compound & space group & system & method & remark & result & measured \\
\hline
triclinic AlIn$_5$Ga$_6$O$_{18}$ & P1 & - & GGA-PBEsol & - & CBM effective mass 0.33 m0 & - \\
orthorhombic Lu$_2$Te$_3$ (lutetium sesquitelluride) & Fddd & (100) surface plane, 8.4 Å film & GGA-PBEsol & - & E$_{vac}$ − E$_{VBM}$ 4.92 eV & - \\
Hf2ZrNb2S10 & P3m1 & neutral S vacancy (site 6 of 10), 45-atom cell, from the pure elements & HSE06+D3(BJ) & doubtful: it includes the strain energy of another functional's geometry & defect formation energy 4.28 eV & - \\
hexagonal RuIr$_3$ & P$\bar{6}$m2 & Cu$_{\mathrm{Ir}}$ defect (next to 12 Ir), 1 in 27 & r2SCAN+SOC & - & DOS within ~0.4 eV of E$_F$ 1.003 states/eV per atom & - \\
rhombohedral Ni$_3$CuAl$_3$ & R3m & (11$\bar{2}$0) surface plane, 6.7 Å film & HSE & - & E$_{vac}$ − E$_F$ 4.22 eV & - \\
TaSn2SSe5 & P3m1 & Ga substituting for Sn (next to 6 Se), 1 in 8 & HSE06+D3(BJ) & - & DOS within ~0.4 eV of E$_F$ 0.240 states/eV per atom & - \\
rhombohedral Sc$_4$Co$_2$Cu & R$\bar{3}$m & (0001) surface plane, 7.0 Å film & GGA-PBEsol & - & DOS within ~0.2 eV of E$_F$ 0.942 states/eV per atom & - \\
orthorhombic MgZn$_2$S$_2$Se & Imm2 & Al$_{\mathrm{Mg}}$ defect, 1 in 9 & r²SCAN & - & a 3.938 Å; unit cell dimension b 3.942 Å; unit-cell parameter c 16.76 Å; average distance from the dopant site to its 4 nearest neighbors 2.367 Å; relative variation of the volume per atom 0.271 % & - \\
rhombohedral Ca$_4$RhAg$_3$ & R$\bar{3}$m & (10$\bar{1}$0) surface plane, 5.8 Å film & GGA-PBEsol & - & E$_{vac}$ − E$_F$ 2.99 eV & - \\
orthorhombic Y$_4$Au$_3$Zn & Pmm2 & V$_{\mathrm{Au}}$ (q = 0) defect (site 2 of 3), 32-atom cell, from the pure elements & GGA-PBEsol & - & defect formation energy 2.25 eV & - \\
orthorhombic La$_2$Ir$_2$Cu & Immm & (100) surface plane, 6.4 Å film & BEEF-vdW & - & E$_{vac}$ − E$_F$ 3.21 eV & - \\
Ti6CSb & R-3 & - & LDA & - & DOS within ~0.4 eV of E$_F$ 0.876 states/eV per atom & - \\
Cs3KAg2SbAs & Pm & - & r2SCAN+SOC & doubtful & CBM effective mass 0.51 m0 & - \\
SrLaZn2Si2 & P-3m1 & (11-20) surface, 10.5 Å film & r2SCAN+D4 & - & E$_{vac}$ − E$_F$ 3.41 eV & - \\
Ca5Au4In & P4/mmm & (110) surface, 10.1 Å film & HSE & - & theoretical band gap E$_g$ 0.00 eV & - \\
triclinic BiI$_2$Br & P1 & - & r²SCAN & - & directionally averaged hole effective mass (harmonic mean) 1.105 m0 & - \\
rhombohedral LaScSe$_2$ & R$\bar{3}$m & (11$\bar{2}$0) surface plane, 4.0 Å film & GGA-PBEsol & - & E$_{vac}$ − E$_F$ 2.81 eV & - \\
hexagonal CdLaPd & P$\bar{6}$2m & - & r²SCAN & - & DOS within ~0.4 eV of E$_F$ 0.621 states/eV per atom & - \\
CoS2 & Pa-3 & - & SevenNet-0 (machine-learned potential) & - & cell volume per atom 13.9 Å3/atom & volume = 14.16 Å³/atom (295 K, diffraction) \\
HgGeSb2 & I-42d & Si substituting for Ge, 1 in 10 & r²SCAN & - & theoretical energy gap between occupied and unoccupied states 0.000 eV & - \\
Ba₂LaRuO₆ & R-3, #148 & - & B3PW91 & not the ground state & theoretical largest gap near E$_F$ 2.423 eV; theoretical energy gap between occupied and unoccupied states 2.423 eV; largest on-site spin moment 2.157 μ_B & Ba2LaRuO6 (P-1): ordered moment = 1.96 μB (powder, for Ru, neutron diffraction) \\
monoclinic Pd$_8$Sn$_3$Pb & Pm & - & WC & doubtful: it includes the strain energy of another functional's geometry & ΔE$_f$ -0.44 eV atom⁻¹ & - \\
Li3ClI2 & Imm2 & (100) surface, 6.4 Å film & HSE12s & - & E$_{vac}$ − E$_{VBM}$ 7.13 eV & - \\
tetragonal Ca$_4$Bi$_2$Sb & I$\bar{4}$2d & - & GGA-PBEsol & - & DOS within ~0.4 eV of E$_F$ 0.586 states/eV per atom & - \\
tetragonal WPt$_8$ & I4/mmm & (001) surface plane, 7.8 Å film & optPBE-vdW & - & DOS within ~0.2 eV of E$_F$ 1.162 states/eV per atom & - \\
orthorhombic Zr$_7$TaHg$_8$ & Fmmm & close pair & r2SCAN+rVV10 & - & DOS within ~0.4 eV of E$_F$ 0.837 states/eV per atom & - \\
cubic HfCoNi$_4$ & F$\bar{4}$3m & V$_{\mathrm{Hf}}$ (q = 0) defect, 24-atom cell & GGA-PBEsol & - & average outward breathing displacement of the defect's nearest neighbours -0.034 Å; greatest distance moved by any host atom 0.107 Å & - \\
FeCo3Si4 & R3 & As substituting for Si (next to 6 Co, 1 Fe and 6 Si), 1 in 16 & HSE & doubtful & substitution energy E$_{sub}$ 1.32 eV & - \\
monoclinic IrAsTe & P2$_1$/c & (001) surface plane, 12.4 Å film & GGA-PBEsol & - & CBM depth below vacuum 4.61 eV & - \\
orthorhombic CsCuS & Cmcm & Cl$_{\mathrm{S}}$ defect, 1 in 12 & HSE & - & a 5.352 Å; unit cell dimension b 15.12 Å; unit-cell parameter c 5.194 Å; average distance from the dopant site to its 2 nearest neighbors 2.820 Å; relative variation of the volume per atom 0.901 % & - \\
L12 Fe$_3$Pt & Pm$\bar{3}$m & Mg$_{\mathrm{Pt}}$ defect, 1 in 8 & r²SCAN & - & substitution energy E$_{sub}$ 1.75 eV & - \\
monoclinic Ti$_5$Pd$_2$NiSi$_8$ & Pm & - & LDA & - & DOS within ~0.4 eV of E$_F$ 0.479 states/eV per atom & - \\